DFT results

EAM (force field) predicts that Al₅CoTa (P4/mmm, no. 123) (remark: doubtful: it relaxed to a cell whose proportions differ from the given one's by over 8%) has an elastic modulus C44 of 32.88 GPa, a ν_VRH of 0.381, a longitudinal wave velocity of the polycrystalline aggregate of 4.090 km/s, an isotropic aggregate V_S of 1.792 km/s and a Debye temperature (elastic) of 234.9 K.
GGA-PBEsol gives Rb₃Br₂Cl (Cmcm, no. 63) a static ε_r of 5.5.
GGA-PBEsol predicts that V3Co4Zn (R-3m) has a density of states N(E) averaged over approximately E_F ± 0.2 eV of 0.848 states/eV per atom, a spin polarization ratio near the Fermi energy of 65.00 %, a Voigt–Reuss–Hill shear modulus of 85.29 GPa, an isotropic Young's modulus in the Voigt–Reuss–Hill (VRH) scheme of 226.8 GPa, an elastic modulus C11 of 353.4 GPa and an elastic modulus C12 of 163.8 GPa.
r2SCANh gives Ba₃S₂Te (P3̄m1, no. 164) (at the lattice parameters of Pb₃S₂Te) a theoretical energy gap of 1.70 eV.
GGA-PBEsol gives HgNa₂SiS₂Se₂ (C2, no. 5) an electron band mass of 0.19 m₀.
GGA-PBEsol gives Mo₂V₅ (R3̄m, no. 166) a bulk modulus K of 219 GPa.
When ReSi (P213) is measured, the formation enthalpy is -52.7 kJ/mol, or -0.273 eV/atom (cubic, 298 K, uncertainty 20.9 kJ/mol). MS1 predicts that ReSi (P213) has a ΔE_f of -0.15 eV atom⁻¹.
HSE06 gives PdHf₂Mg₂ (I4/mmm, no. 139) a wavenumber of the lowest-lying optical phonon at the Brillouin zone centre (negative if imaginary) of 64.51 cm⁻¹.
r²SCAN predicts that Zn₄CsP₂As (P4/mmm, no. 123) has a ΔE_f of -0.40 eV atom⁻¹.
B1WC gives InGa6P4Sb3 (Cm) a theoretical direct gap E_g,dir of 0.760 eV.
GGA-PBEsol gives SrH₂PbO₂BrCl (Cm, no. 8) (ε = +3% along [100], all other strain components zero) a ΔE vs. the undeformed cell of 2.350 meV atom⁻¹ and a longitudinal stress in uniaxial tension (+) or compression (−) of 1.305 GPa.
GGA-PBEsol predicts that chalcopyrite ZnGeAs₂ (+2.4% isotropic strain within the (001) plane) has a ΔE vs. the undeformed cell of 7.963 meV atom⁻¹ and a ⟨σ_∥⟩ (tension positive) of 2.297 GPa.
LAK gives VMoGe4 (Cmmm) a density of states N(E) averaged over approximately E_F ± 0.2 eV of 0.392 states/eV per atom.
r²SCAN gives BaSr3Mg2As4 (Cm) a static ε_r of 14.6.
In experiments on unstrained CdAg2SiS4 (Pmn21), the band gap is 2.56 eV (powder, diffuse reflectance). DD-PBE0 gives wurtz-stannite CdAg₂SiS₄ (-1.2% isotropic strain within the (010) plane) a theoretical energy gap of 2.36 eV.
rVV10 predicts that SnZr₃Se₈ (R3̄m, no. 166) has a ΔE_f of -1.01 eV atom⁻¹.
HSE06+D3(BJ) predicts that Nb2SnSSe5 (P3m1) has a theoretical energy gap of 0.00 eV.
PET-MAD-S 1.6 (machine-learned potential) predicts that Al₂GeS (I4̄2d, no. 122) has a Voigt–Reuss–Hill shear modulus of 33.91 GPa, an isotropic Young's modulus in the Voigt–Reuss–Hill (VRH) scheme of 87.56 GPa, an elastic modulus C11 of 95.70 GPa, an elastic modulus C12 of 57.86 GPa, an elastic modulus C13 of 53.68 GPa and an elastic modulus C33 of 106.8 GPa.
r²SCAN gives Ni₂LaSbC (Cmcm, no. 63) (remark: without LO-TO splitting) a maximum zone-center phonon frequency (no LO-TO splitting) of 883 cm⁻¹.
HSE06 predicts that SnAg₂BeSe₄ (I4̄2m, no. 121) (at the lattice parameters of BeAg₂SnS₄) has a theoretical direct gap E_g,dir of 0.946 eV.
In experiments on unstrained AlNi3 (Pm-3m), the net moment is 0.0563 μB/atom (at a low temperature). HISS gives γ′-AlNi₃ (Pm3̄m, no. 221) (+3.6% isotropic strain within the (110) plane) a magnetic moment of 0.32 μB per atom.
rev-vdW-DF2 gives ordered Si₀.₇₅Sn₀.₂₅ (Pm3̄m, no. 221) (remark: doubtful) a density of states N(E) averaged over approximately E_F ± 0.2 eV of 0.415 states/eV per atom.
GAM predicts that AlAgSe₂O₈ (C2/m, no. 12) has a ΔE_f of -0.86 eV atom⁻¹.
GGA-PBEsol predicts that Al₃CoPt₂ (P4/mmm, no. 123) has a ΔE_f of -0.82 eV atom⁻¹.
LDA predicts that ZnSbSe₂S (P1̄, no. 2) (remark: doubtful: it includes the strain energy of another functional's geometry) has a ΔE_f of -0.15 eV atom⁻¹.
HSE06+D3(BJ) gives Zr2S3Te (P3m1) a bulk modulus K of 42 GPa.
vdW-DF3-opt1 predicts that Pb₃Mg₃Se₅Te (P3m1, no. 156) has a ΔE_f of -0.74 eV atom⁻¹.
GGA-PBEsol predicts that AuPtZn₂Ba (I4mm, no. 107) has a density of states N(E) averaged over approximately E_F ± 0.2 eV of 0.422 states/eV per atom, a Voigt–Reuss–Hill shear modulus of 18.85 GPa, an isotropic Young's modulus in the Voigt–Reuss–Hill (VRH) scheme of 52.32 GPa, an elastic modulus C11 of 105.8 GPa, an elastic modulus C12 of 46.46 GPa and an elastic modulus C13 of 76.30 GPa.
Experiment gives unstrained Mn3Ge (Pm-3m) an ordered moment of 0.87 μB (powder, for Mn, saturation magnetisation per Mn). mBEEF predicts that L12 Mn₃Ge (+2% isotropic strain within the (001) plane) (remark: doubtful: the cell isn't fully relaxed) has a density of states N(E) averaged over approximately E_F ± 0.2 eV of 0.633 states/eV per atom, an avg. Fermi velocity v_F of 1.935 10⁵ m/s, a spin polarization ratio near the Fermi energy of -67.99 %, a maximum local spin moment of 2.742 μB, a ΔE vs. the undeformed cell of -2.762 meV atom⁻¹ and a ⟨σ_∥⟩ (tension positive) of 0.872 GPa.
GGA-PBEsol predicts that AlSrSi₂ (P3̄m1, no. 164) has an intrinsic resistivity at 300 K of 46.9 micro-ohm cm.
Stillinger-Weber (force field) gives ordered Zn₀.₂₅Hg₀.₇₅Se (Amm2, no. 38) a volume of 26.7 Å3/atom.
r²SCAN gives GaMg₂PN₄ (Pmn2₁, no. 31) (+0.8% isotropic strain within the (001) plane) a wavenumber of the lowest-lying optical phonon at the Brillouin zone centre (negative if imaginary) of 155.7 cm⁻¹, a direction-averaged optical dielectric constant of 4.385 and a n_avg (long-wavelength limit, mean over directions) of 2.094.